First-principles data

Formula; Space group; System; Functional; Remark; Result; experimental value
tetragonal ordered Al₀.₅In₀.₅N; P4̄m2; -; PET-OMAD-S (machine-learned potential); -; ΔE_mix vs. F4̄3m AlN and F4̄3m InN 45.28 meV/atom; -
NaAgYInI6; R3; +2% biaxial strain in the (0001) plane; DFT-HSE06; -; lattice strain perpendicular to the (0001) planes -2.146 %; -
Pb3Sn2Se4Te; R3m; +4.5% shear strain between [0001] and [1-100]; PET-MAD-S 1.6 (machine-learned potential); -; "energy relative to the unstrained structure 6.497 meV/atom; shearing stress 1.554 GPa"; -
rock-salt HfN; -; +0.8% strain applied along the [111] axis; vdW-DF3-opt1; -; average volume per atom 11.5 Å³/atom; unstrained HfN (Fm-3m): volume = 11.53 Å³/atom (diffraction)
VPt; P4/mmm; +4.5% biaxial strain in the (100) plane; vdW-DF2; -; lowest optical-branch frequency at the BZ center (negative for an imaginary mode) 101.8 cm^-1; -
Ni5In; Cmmm; -; optB88-vdW; -; formation energy per atom 0.02 eV atom⁻¹; -
cubic CsK₂P; Fm3̄m; -; DFT-r2SCAN; doubtful; average electron effective mass 0.21 m0; -
tetragonal ZnBe₄Se₂Te₃; I4̄m2; -; DFT-PBEsol; -; "C13 45.64 GPa; C33 101.9 GPa; C44 47.87 GPa; Poisson's ratio νH in the Hill approximation 0.247; longitudinal wave velocity of the polycrystalline aggregate 4.785 km/s; isotropic aggregate VS 2.773 km/s"; -
wolframite InTaO4; P2/c; -; DFT-r2SCAN; -; calculated electronic band gap 4.26 eV; -
trigonal Zr₂PtAl₃; P3m1; -; BLYP; -; N(E) within ~0.2 eV of EF 0.888 states/eV per atom; -
CaZnPN; P4/nmm; on the lattice of CaNiPN; DFT-HSE06; -; calculated electronic band gap 0.00 eV; -
orthorhombic TiTaNb₆; Amm2; in the TiTaW₆ lattice; vdW-DF; -; N(E) within ~0.2 eV of EF 1.421 states/eV per atom; -
trigonal Cu₂Al₃; P3̄m1; under +3.6% shear between [112̄0] and [0001]; DFT (LDA); -; "N(E) within ~0.2 eV of EF 0.253 states/eV per atom; energy relative to the unstrained structure 3.226 meV/atom; shearing stress 1.877 GPa"; -
tetragonal ordered RbLiTe₀.₂₅Se₀.₇₅; I4mm; -; mBEEF; -; average volume per atom 28.1 Å³/atom; -
cubic Hf₂PdAg; Fm3̄m; -; DFT-PBEsol; -; average volume per atom 18.4 Å³/atom; -
orthorhombic ordered WSi₀.₂₅Ge₁.₇₅; Imm2; -; PET-OMAD-S (machine-learned potential); -; average volume per atom 14.7 Å³/atom; -
orthorhombic SrLa₂Al₂; Cmmm; -; vdW-DF-C09; -; average volume per atom 32.4 Å³/atom; -
ScRh2NiB; P4/mmm; -1.5% biaxial strain in the (110) plane; DFT-r2SCAN; -; lowest optical-branch frequency at the BZ center (negative for an imaginary mode) 78.73 cm^-1; -
rutile (TiO₂); -; -; DFT-PBEsol; -; average volume per atom 10.4 Å³/atom; volume = 10.41 Å³/atom (diffraction)
Pb4Se3S; Cm; -; DFT (LDA); -; calculated electronic band gap 0.75 eV; -
Ti2AlN; C2/m; -; DFT-PBEsol; -; average volume per atom 13.0 Å³/atom; -
orthorhombic ordered MgS₀.₅Se₀.₂₅Te₀.₂₅; Amm2; -; PET-OMat-S+D3(BJ) (machine-learned potential); -; formation energy per atom -1.22 eV atom⁻¹; -
hexagonal TaS; P6̄m2; -; RPA@r²SCAN; -; formation energy per atom -0.87 eV atom⁻¹; -
monoclinic ordered Cs₀.₅Rb₀.₅InCl₃; Cm; -; DFT-PBEsol; doubtful; lattice parameter along the a axis 15.06 Å; -
tetragonal Ir₃Ge; I4/mcm; -; PET-OMAD-S (machine-learned potential); without LO-TO splitting; highest phonon wavenumber at q = 0 (without LO–TO splitting) 287 cm^-1; -
trigonal Pt₂AgGa₂; P3̄m1; in the Pt₂ZnGa₂ lattice; SCAN; -; calculated electronic band gap 0.00 eV; -
rhombohedral KGdTe₂; R3̄m; ε = +1.6% along [0001], all other strain components zero; r²SCAN+SOC; -; magnetic moment 1.74 μB per atom; -
rhombohedral ordered PbS₀.₈Se₀.₂; R3m; in the Hg₅S₄Se lattice; DFT-PBEsol; without LO-TO splitting; highest phonon wavenumber at q = 0 (without LO–TO splitting) 297 cm^-1; -
CuZnGaSe3; Cm; -; DFT-r2SCAN; -; "lattice parameter along the a axis 13.15 Å; cell length b 3.973 Å; length of lattice vector c 5.628 Å; density ρ 5.442 g/cc; nearest-neighbor distance averaged over all atoms 2.403 Å; conventional unit-cell parameter β 115.3 deg"; -
cubic Nb₄Rh₄Sn₃Sb; P4̄3m; +1% (111) biaxial strain, out-of-plane dimension fixed; PET-OMat-S (machine-learned potential); -; "energy relative to the unstrained structure 4.481 meV/atom; direction-averaged in-plane stress σip (positive for tension) 3.450 GPa"; -
cubic TiNb₂Ru; F4̄3m; under 9 GPa; DFT-HSE06; -; "N(E) within ~0.2 eV of EF 0.810 states/eV per atom; mean Fermi velocity ⟨vF⟩ 5.106 10⁵ m/s"; -
orthorhombic Y₂PtAg; Amm2; -; SOGGA; -; "N(E) within ~0.2 eV of EF 0.626 states/eV per atom; mean Fermi velocity ⟨vF⟩ 4.492 10⁵ m/s"; -